cubic Y2CuPd (Fm-3m); HSE06; theoretical electronic band gap 0.00 eV
hexagonal Zr2N2Se (P6_3/mmc); HISS; theoretical electronic band gap 1.55 eV
rhombohedral NaSbTe2 (R-3m); HSE06; theoretical electronic band gap 1.14 eV; vs expt.: NaSbTe2 (alloy, Fm-3m): band gap 0.47 eV
rhombohedral ordered In0.6Al0.4P0.4As0.6 (R3m); PBEsol; theoretical electronic band gap 0.42 eV
monoclinic C2Cl4S2 (P2_1/c); LDA; theoretical electronic band gap 2.74 eV
K4SnGeSe2Te2 (Pm); HSE06; theoretical electronic band gap 1.33 eV
hexagonal ordered Hf0.5Ti0.5Pd2Al (P-6m2); r2SCAN; theoretical electronic band gap 0.00 eV
trigonal AgCuF6 (P312); mTASK; theoretical electronic band gap 0.78 eV
orthorhombic hafnium germanate (Cmmm), +2% biaxial strain in the (001) plane; DD-r²SCANH; theoretical electronic band gap 4.10 eV
hexagonal V3N (P6_322); MS-B86bl; theoretical electronic band gap 0.00 eV; vs expt.: V3N (phase not stated): band gap 0 eV (metallic, no gap)
NbRh3 (Pm-3m), -2% biaxial strain in the (111) plane; HSE06; theoretical electronic band gap 0.00 eV
orthorhombic V2MoCr (Cmmm); HISS (remark: doubtful: it relaxed to a cell whose proportions differ from the given one's by over 8%); theoretical electronic band gap 0.00 eV
In2GeS (I-42d); OFR2; theoretical electronic band gap 0.18 eV
half-Heusler LuNiSb (F-43m); LDA; theoretical electronic band gap 0.22 eV
ZrTiSe4 (P2/m), -3% biaxial strain in the (100) plane; optB88-vdW; theoretical electronic band gap 0.00 eV
rhombohedral CsRbK2MgAs2 (R3m); SCAN+rVV10; theoretical electronic band gap 0.58 eV